Calculated properties

Formula; Symmetry; System; Functional; Remark; Result; experiment
ScI3; R-3; +3% biaxial strain in the (0001) plane; DD-RSH-CAM; -; calculated lowest direct bandgap 4.287 eV; -
AgAlSiSe4; I-4; -; DD-RSH-CAM; -; calculated lowest direct bandgap 3.653 eV; -
ordered Mg0.6Zn0.4O; R-3m; at 6 GPa; GW (G0W0 from r2SCAN); -; calculated lowest direct bandgap 5.604 eV; -
Ba3OS2; P-3m1; -; DFT-HSE06; -; calculated lowest direct bandgap 3.228 eV; -
ordered Ga0.75Al0.25N; I-42m; uniaxially strained by -4.5% along [001]; DFT-PBEsol; -; calculated lowest direct bandgap 2.262 eV; Ga0.75Al0.25N (alloy, P63mc): band gap = 3.95 eV (film, 106 nm, 300 K, spectroscopic ellipsometry)
Ag2HgGeTe4; I-4; under biaxial strain of -0.75% in the (001) plane; DFT-HSE06; -; "calculated lowest direct bandgap 0.578 eV; total energy per atom referenced to zero strain 0.500 meV/atom; ⟨σ_∥⟩ (tension positive) -0.312 GPa"; -
Ca2MgSbAs; Cmc21; -; DFT-r2SCAN; -; calculated lowest direct bandgap 1.313 eV; -
RbO3Br; R3m; -; DFT (LDA); -; calculated lowest direct bandgap 3.188 eV; -
Ga2AlN3; I-4m2; at 2.5 GPa; DFT-PBEsol; -; calculated lowest direct bandgap 2.497 eV; Ga2AlN3 (alloy, P63mc): band gap = 4.09 eV (film, photoluminescence peak)
wurtzite CdS; P63mc; under biaxial strain of +4.5% in the (0001) plane; M06; -; calculated lowest direct bandgap 2.421 eV; unstrained CdS (P63mc): band gap = 2.42 eV (bulk)
Rb2KTeH; P4/mmm; +3% uniaxial strain along [100], other dimensions held; DFT-PBEsol; -; calculated lowest direct bandgap 2.504 eV; -
ordered Sn0.2Ge0.1Si0.7; Imm2; -; WC; doubtful: the gap is so narrow that the bands may be crossed or inverted; calculated lowest direct bandgap 0.051 eV; -
Sb2Se3; P-1; -; TASK; -; calculated lowest direct bandgap 1.932 eV; Sb2Se3 (orthorhombic, Pnma): smallest direct gap = 1.17 eV (298 K)
AuNO2F6; P2/m; at 1.5 GPa; HSE06+D3(BJ); -; calculated lowest direct bandgap 4.355 eV; -
HfO2; Pa-3; on the lattice of RuO2; DFT-PBEsol; -; calculated lowest direct bandgap 4.510 eV; unstrained HfO2 (phase not stated): smallest direct gap = 5.9 eV
MgIn2Cl4; C2/m; -; optPBE-vdW; -; calculated lowest direct bandgap 2.936 eV; -
ordered WS1.5Se0.5; Imm2; in the unit cell of Sn2S3Se; DFT-HSE06; doubtful: this method may have relaxed the cell to another structure than the given one; calculated lowest direct bandgap 0.731 eV; -
Zr4Fe2Pt2Bi3Sb; C2; -; r2SCAN+rVV10; -; calculated lowest direct bandgap 1.257 eV; -
Sr2Ge; Fm-3m; -; MGGAC; -; calculated lowest direct bandgap 0.782 eV; -
ordered GeS0.5Se0.5Te; C2; -; DFT-HSE06; -; calculated lowest direct bandgap 1.221 eV; -
thortveitite (Sc2Si2O7); C2/m; +1.2% biaxial strain in the (001) plane; DFT-PBEsol; -; calculated lowest direct bandgap 4.570 eV; -
ScPb2TaO6; Amm2; -; DFT-HSE06; -; calculated lowest direct bandgap 3.968 eV; -
Li4CuNBrCl; Imm2; -; evGW@r2SCAN; -; calculated lowest direct bandgap 2.742 eV; -
YAuOS; Cmme; -; DFT-HSE06; -; calculated lowest direct bandgap 1.149 eV; -
SrCu2O2; I41/amd; uniaxially strained by +1% along [001]; DFT-HSE06; -; calculated lowest direct bandgap 3.182 eV; SrCu2O2 (I41/amd): optical gap = 3.34 eV (at an unstated temperature, by spectroscopic ellipsometry, on a polycrystal)
t-LaVO4; -; -; DFT-HSE06; -; calculated lowest direct bandgap 4.534 eV; -
Ba4N2FCl; R-3m; -; r2SCAN-L; -; calculated lowest direct bandgap 1.079 eV; -
Ga2Si2O7; Fd-3m; -; DFT-HSE06; -; calculated lowest direct bandgap 4.058 eV; -
ordered Ge0.25Si0.75; P-4m2; at 1 GPa; revPBE0; -; calculated lowest direct bandgap 1.914 eV; -
ordered In0.5Al0.5P0.5As0.5; R3m; under biaxial strain of -1% in the (0001) plane; PBEsol+D3; -; calculated lowest direct bandgap 1.170 eV; -
Al2NP; Pmn21; +1.5% biaxial strain in the (001) plane; r2SCAN0; -; calculated lowest direct bandgap 1.985 eV; -
BiSbTe3; P2/m; at 1 GPa; rVV10; doubtful: the gap is so narrow that the bands may be crossed or inverted; calculated lowest direct bandgap 0.056 eV; -